According to MACE-MPA-0 (machine-learned potential), La2Ni2AsP in Amm2 has an average volume per atom of 20 Å3/atom.
According to optB86b-vdW, Pd (-1.5% biaxial strain in the (111) plane) has an average volume per atom of 15 Å3/atom. In experiments on unstrained Pd (Fm-3m), the volume is 14.75 Å³/atom (diffraction).
At the MACE-MPA-0 (machine-learned potential) level, Ba6Se3Te2S in C2/m shows an average volume per atom of 39 Å3/atom.
According to r2SCAN+rVV10, ScNi2P2 in P-3m1 has an average volume per atom of 14 Å3/atom.
According to DFT (PBEsol), CsLuInF7 in Amm2 has an average volume per atom of 16 Å3/atom.
According to rVV10, PbBrI in R-3m has an average volume per atom of 39 Å3/atom.
At the r2SCAN meta-GGA level, La2TiNbGe2 in P-4m2 (+2% biaxial strain in the (001) plane) shows an average volume per atom of 24 Å3/atom.
According to DFT (PBEsol), Pt2AuHg3 in P4/mmm (at 3 GPa) has an average volume per atom of 17 Å3/atom.
At the PET-MAD-S 1.6 (machine-learned potential) level, SnZn3Se3Te in R3m shows an average volume per atom of 27 Å3/atom.
At the DFT-LDA level, Sn2As2Te5 in P-3m1 shows an average volume per atom of 29 Å3/atom.
According to MS-PBEl, Ag5Cu in P4/mmm has an average volume per atom of 16 Å3/atom.
At the r2SCAN meta-GGA level, Rh10SnPb in C2/m (+2% uniaxial strain along [100]) shows an average volume per atom of 15 Å3/atom.
At the DFT (PBEsol) level, stannite Cu2CdGeTe4 (at 0.5 GPa) shows an average volume per atom of 28 Å3/atom.
According to PET-OMat-S (machine-learned potential), CsScSTe in R3m has an average volume per atom of 31 Å3/atom.
At the TPSS level, SiGe in P-3m1 (-0.75% biaxial strain in the (0001) plane) shows an average volume per atom of 21 Å3/atom.
At the PET-OMat-S+D3(BJ) (machine-learned potential) level, Lu2O2S in P63/mmc shows an average volume per atom of 15 Å3/atom.
At the vdW-DF3-opt2 level, ZrAl2 in P6/mmm (-4.5% uniaxial strain along [1-100]) shows an average volume per atom of 17 Å3/atom.
According to DFT (PBEsol), MgCd2ZnSO3 in Pm (+1.6% uniaxial strain along [010]) has an average volume per atom of 16 Å3/atom.
According to r2SCAN meta-GGA, Pd5PtAg2 in P2/m has an average volume per atom of 15 Å3/atom.
According to PET-OMAD-S (machine-learned potential), VMo in Pm-3m has an average volume per atom of 14 Å3/atom.
At the vdW-DF3-opt1 level, CsBeAs in P-6m2 shows an average volume per atom of 26 Å3/atom.
At the r2SCAN meta-GGA level, InAl4P3As2 in Imm2 shows an average volume per atom of 22 Å3/atom.
According to r2SCAN meta-GGA, MgGa2PbN4 in I-42m has an average volume per atom of 13 Å3/atom.
According to r2SCAN meta-GGA, InAu2AsS4 in P1 (at 2 GPa) has an average volume per atom of 22 Å3/atom.